DFT results

When monoclinic BiPTe2S [P2/m] is calculated with rVV10, the mean atomic volume is 29.2 Å³ per atom.
We ran PET-OMAD-S (machine-learned potential) on Cd4SSe3 [P-4m2] and found that its mean atomic volume is 27.3 Å³ per atom.
When rhombohedral double perovskite TaBiBa2O6 (at p = 10 GPa) is calculated with r²SCAN, the mean atomic volume is 14.8 Å³ per atom.
We ran LDA on orthorhombic Pd-Ag compound PdAg [Pmmn] and found that its mean atomic volume is 15.0 Å³ per atom.
We ran GFN1-xTB (tight binding) on SnGe5 [Imm2] (+4.5% biaxial strain in the (010) plane) and found that its mean atomic volume is 26.9 Å³ per atom.
When orthorhombic Sr-Ag-Ga-Al compound SrAg2GaAl [Imm2] is calculated with r²SCAN, the mean atomic volume is 22.1 Å³ per atom.
We ran optB88-vdW on HfPt2Se5Te [Cm] and found that its mean atomic volume is 25.1 Å³ per atom.
We ran PET-MAD-S 1.6+D3(BJ) (machine-learned potential) on triclinic sulfurous anhydride [P1] (at p = 1 GPa) and found that its mean atomic volume is 16.6 Å³ per atom. As measured, SO2 (Aea2) at ambient pressure has a volume of 18.45 Å³/atom (143 K, diffraction).
When cubic Laves phase Co2Zr (uniaxial [001] strain of +0.8%) is calculated with GGA-PBEsol, the mean atomic volume is 13.2 Å³ per atom. Experimentally, unstrained Co2Zr (Fd-3m) has a volume of 13.89 Å³/atom (diffraction).
When rhombohedral Sr-Pt-Ga compound SrPtGa2 [R-3m] is calculated with GGA-PBEsol, the mean atomic volume is 21.7 Å³ per atom.
We ran LDA on Ga2SbB2P5 [Cm] and found that its mean atomic volume is 18.5 Å³ per atom.
When hexagonal cesium silver selenide CsAgSe [P63/mmc] is calculated with LDA, the mean atomic volume is 29.8 Å³ per atom.
When tetragonal Pd-Ni compound Pd5Ni [P4/mmm] is calculated with GGA-PBEsol, the mean atomic volume is 13.9 Å³ per atom.
We ran vdW-DF-cx on orthorhombic Mn-Ga compound MnGa [Cmcm] and found that its mean atomic volume is 13.2 Å³ per atom.
When wurtzite-kesterite CZSiS (uniaxial [100] strain of -2%) is calculated with PET-OMat-S (machine-learned potential), the mean atomic volume is 18.2 Å³ per atom. As measured, unstrained Cu2ZnSiS4 (Pmn21) has a volume of 18.26 Å³/atom (296 K, diffraction).
We ran vdW-DF3-opt1 on orthorhombic GaInPAs [Pmc21] and found that its mean atomic volume is 24.2 Å³ per atom.
We ran GGA-PBEsol on tetragonal cesium platinum hydride Cs2PtH4 [I4/mmm] and found that its mean atomic volume is 23.1 Å³ per atom.
When orthorhombic indium gallium aluminum antimonide InGa2AlSb4 [Pmm2] is calculated with GGA-PBEsol, the mean atomic volume is 30.1 Å³ per atom.
We ran HSE06 on cubic Ba-Au compound Ba2Au [Fm-3m] and found that its mean atomic volume is 43.0 Å³ per atom.
We ran MACE-MPA-0 (machine-learned potential) on In2PSb [I-42d] and found that its mean atomic volume is 30.7 Å³ per atom.
When rhombohedral indium gallium zinc oxide [R3m] (-1% equibiaxial strain in (10-10)) is calculated with r²SCAN, the mean atomic volume is 11.6 Å³ per atom.
When tetragonal Hg2AgBSe4 [I-4] is calculated with LDA, the mean atomic volume is 23.0 Å³ per atom.
When tetragonal Cu-Au-Sn compound CuAuSn [I4/mmm] is calculated with GGA-PBEsol, the mean atomic volume is 17.7 Å³ per atom.
We ran SevenNet-0 (machine-learned potential) on monoclinic lutetium copper silver oxide Lu3CuAg2O6 [C2/m] and found that its mean atomic volume is 15.5 Å³ per atom.